Within r2SCAN, the silver indium fluoride Ag2InF5 [Cmcm, orthorhombic] ((010) plane strained biaxially by +1%) is found to have a maximum first-shell bond length around fluorine of 2.429 Å. the rubidium niobium chloride RbNbCl6 [C2/m, monoclinic] was studied in PET-OMat-S (machine-learned potential), where its enthalpy of formation equals -1.67 eV per atom. Within optPBE-vdW, the titanium gallium platinum phosphide TiGaPt10P2 [I4/mmm, tetragonal] is found to have an atomic volume of 15.7 Å^3/atom. PbH3Br [Cmc21] was studied in HSE06+D3, where its average electron effective mass equals 0.38 m₀. Within r2SCAN, Sn3GeSe4 [R3m] (-0.5% uniaxial strain along [0001]) is found to have a calculated lowest direct bandgap of 0.207 eV. Within r2SCAN, intermetallic Pd2Co3In3 [P-62m, hexagonal] is found to have an a of 6.348 Å, a mass per unit volume of 9.107 g cm⁻³ and an avg. NN distance rNN of 2.554 Å. the manganese cobalt oxide MnCoO4 [P21, monoclinic] was studied in rVV10 (remark: doubtful), where its atomic volume equals 10.4 Å^3/atom. Within AM05, MnPt3 [P4/mmm] (+2.4% biaxial strain in the (001) plane) is found to have a net magnetic moment μ of 0.00 μB per atom. As measured, MnPt3 (Pm-3m) has a net moment of 1.01 μB/atom (give or take 0.08, on a bulk sample). Within WC, the titanium tantalum gallium carbide TiTaGaC [P-3m1, trigonal] (using the HfTaGaC cell parameters) is found to have a DOS within ~0.2 eV of EF of 0.340 states/eV per atom. Within PBEsol, Zn6Se4TeS [C222] is found to have an enthalpy of formation of -0.63 eV per atom. Within HSE06+D3(BJ), C12H12N2Te2 [P-1, triclinic] (under an applied pressure of 1 GPa) (remark: doubtful: the cell isn't fully relaxed) is found to have a calculated band gap Eg of 2.05 eV. Lu2GeSe [R-3m, rhombohedral] was studied in PET-OMat-S (machine-learned potential) (remark: without LO-TO splitting), where its maximum zone-center phonon frequency (no LO-TO splitting) equals 195 cm^-1.